Compound & Space group & Method & Cell volume per atom [Å³/atom] & measured \\
\hline
Zr3Pd2PtZn3 & P-62m & r²SCAN & 17.3 & - \\
YAgZnF6 & P-31c & r²SCAN & 15.0 & - \\
NaIrF5 & C2/c & r²SCAN & 14.7 & - \\
PbAsO2Cl & P212121 & r²SCAN & 20.0 & volume = 19.56 Å³/atom (diffraction) \\
La3Ag3Zn8 & Immm & r²SCAN & 19.9 & - \\
Ca2GdOsO6 & C2/m & r²SCAN & 13.3 & - \\
Sr3SnN & Cmmm & r²SCAN+rVV10 & 27.9 & - \\
Na3Tl5I8 & R-3m & r²SCAN+rVV10 & 38.8 & - \\
La3Al2O7 & I4/mmm & r²SCAN & 12.0 & - \\
Sn2(SO4)3 & R-3 & r²SCAN & 15.1 & - \\
C4H12Cl4N2Pt & Cmce & r²SCAN+rVV10 & 11.3 & volume = 11.59 Å³/atom (173 K, diffraction) \\
C3H6O2 & P21/c & r²SCAN+rVV10 & 8.2 & volume = 9.15 Å³/atom (diffraction) \\
Sr4IrCl3 & P2/c & r²SCAN+rVV10 & 30.1 & - \\
SrTiSi2O7 & C2 & r²SCAN & 11.9 & - \\
MgGe4V2O12 & P1 & r²SCAN+U & 12.0 & - \\
SrCu5As2 & Immm & r²SCAN & 16.2 & - \\